* CuNi (#221): r²SCAN (remark: doubtful) average DOS within approximately ±0.2 eV of the Fermi level 1.122 states/eV per atom, spin polarization ratio near the Fermi energy -71.63 %
* SnBi (Fm-3m): LDA V/N 30.2 Å³/atom
* CaCr2O4 (Imma): PBEsol reciprocal of the direction-averaged inverse hole effective mass 2.454 mₑ, G_VRH 44.41 GPa, modulus of elasticity (Hill average) 118.8 GPa, largest local spin magnetic moment μ_spin 2.256 Bohr magnetons, Poisson's ratio (Hill) 0.337 [observed: CaCr2O4 (Pnma): ordered moment = 2.88 μB (for Cr, 1.5 K, neutron powder diffraction)]
* VTa₄N₅ (#187), under biaxial strain of -1.6% in the (0001) plane: r²SCAN average DOS within approximately ±0.2 eV of the Fermi level 0.041 states/eV per atom, total energy per atom referenced to zero strain 14.37 meV per atom, half-trace of the in-plane stress tensor (compression negative) -13.88 GPa
* Co₁₂W₂TaTi (#38): PET-OMat-S (machine-learned potential) G_VRH 127.0 GPa, modulus of elasticity (Hill average) 320.4 GPa, Poisson's ratio (Hill) 0.262, longitudinal sound speed in the polycrystalline material 5.820 km/s, polycrystalline transverse sound velocity 3.306 km/s, elastic-constant Debye temperature TD 482.7 K
* TaVMoSi6 (P2), +2.4% biaxial strain in the (001) plane, other dimensions held: PBE mean distance to the closest neighbouring atom 2.578 Å, minimum distance from Si to its nearest neighbors 2.556 Å, maximum distance from Si to its first-shell neighbors 3.338 Å
* Sn₃Cu₂Ni₆Pd (#164): WC calculated electronic band gap 0.00 eV
* YLaO₃ (#164): HSE06 calculated electronic band gap 5.50 eV
* ordered In₀.₂₅Ga₀.₇₅P (#160), under biaxial strain of +1.5% in the (0001) plane: PBEsol (remark: doubtful) ε∞ (isotropic average) 11.30, orientationally averaged refractive index in the long-wavelength limit 3.362
* Ni₂Hf₃Si₃ (#63), under biaxial strain of +1.5% in the (001) plane: optB88-vdW average DOS within approximately ±0.4 eV of the Fermi level 0.464 states/eV per atom
* ordered W₀.₂₅Mo₀.₇₅S₂ (#25), +2.4% biaxial strain parallel to (010), zero out-of-plane strain: GFN1-xTB (tight binding) (remark: doubtful: it relaxed to a cell whose proportions differ from the given one's by over 8%) reciprocal of the direction-averaged inverse hole effective mass 0.903 mₑ, total energy per atom referenced to zero strain 12.34 meV per atom, half-trace of the in-plane stress tensor (compression negative) 4.476 GPa
* Ga₂AgHf (#123), under biaxial strain of +3% in the (001) plane: PBEsol calculated electronic band gap 0.00 eV
* Rh₂As (#225): optB86b-vdW average DOS within approximately ±0.2 eV of the Fermi level 0.363 states/eV per atom, average Fermi velocity 7.737 10⁵ m/s, G_VRH 73.99 GPa, modulus of elasticity (Hill average) 198.1 GPa, single-crystal elastic constant C11 363.8 GPa, single-crystal elastic constant C12 124.7 GPa
* In₃Ag₅Cu₂ (#6): r²SCAN average DOS within approximately ±0.2 eV of the Fermi level 0.304 states/eV per atom
* TaC (#186), P63mc starting geometry (form 2): PBE average DOS within approximately ±0.2 eV of the Fermi level 0.353 states/eV per atom
* antifluorite K₂Te: PBE0@PBE calculated smallest valence-to-conduction band gap at the same k-point 3.577 eV
* ordered ZnSe₀.₅Te₀.₅ (#160): GW (G0W0 from PBE) calculated electronic band gap 1.45 eV [observed: ZnSe0.5Te0.5 (alloy, F-43m): band gap = 2.12 eV]
* ZrTiPt2Si4 (Pm), -0.75% biaxial strain in the (010) plane: MS2 calculated electronic band gap 0.00 eV
* HfTiO4 (I-4m2), at 10 GPa: SevenNet-0 (machine-learned potential) lowest optical-branch frequency at the BZ center (negative for an imaginary mode) -73.20 1/cm
* WTa₂Ge₆ (#21): PBE volumetric mass density 11.24 g/cm³, mean distance to the closest neighbouring atom 2.661 Å, unit-cell parameter a 4.958 Å, length of lattice vector b 8.656 Å, cell length c 6.757 Å, avg. NN distance at the Ta site (10 neighbors) 2.799 Å
* TaNb2VO10 (Pm): PBE calculated electronic band gap 1.65 eV
* Ti₂WTaSi₄ (#25), +2% biaxial strain parallel to (100), zero out-of-plane strain: PBE average DOS within approximately ±0.2 eV of the Fermi level 0.494 states/eV per atom
* ordered In₀.₂₅Ga₀.₇₅S (#156): PBE+D3(BJ) reciprocal of the direction-averaged inverse hole effective mass 0.379 mₑ
* Cu₂NCl (#115): SevenNet-l3i5 (machine-learned potential) (remark: doubtful: it relaxed to a cell whose proportions differ from the given one's by over 8%) V/N 15.5 Å³/atom
* TiSi3O8 (R-3m), R-3m order with 50% unlike pairs: PBE E_f -2.64 eV per atom
* MgZnO2 (P3m1): LDA calculated smallest valence-to-conduction band gap at the same k-point 1.595 eV [observed: MgZnO2 (alloy, P63mc): band gap = 4.5 eV (film)]
* Ba6SiGeO10 (I-42m): PBEsol (remark: doubtful) reciprocal of the direction-averaged inverse hole effective mass 1.136 mₑ
* MoNbO₅ (#38), -2.25% biaxial strain parallel to (001), zero out-of-plane strain: PBE (remark: doubtful) largest local spin magnetic moment μ_spin 0.194 Bohr magnetons
* Tl₃SbO₃ (#160): PBEsol (remark: without LO-TO splitting) ω_max(Γ) 572 1/cm
* Mg₂Na₂CS (#99), under biaxial strain of -1.5% in the (001) plane: PW91 (remark: doubtful) reciprocal of the direction-averaged inverse hole effective mass 1.505 mₑ
* BiTiO₃ (#221): PBE total magnetic moment per atom 0.03 Bohr magnetons per atom
* ordered Sn₀.₅Ge₂.₅N₄ (#166), under biaxial strain of -2.4% in the (112̄0) plane: r²SCAN unit-cell parameter a 5.814 Å, cell length c 14.24 Å, volumetric mass density 6.968 g/cm³, mean distance to the closest neighbouring atom 1.912 Å, minimum distance from Ge to its nearest neighbors 1.852 Å, maximum distance from Ge to its first-shell neighbors 2.027 Å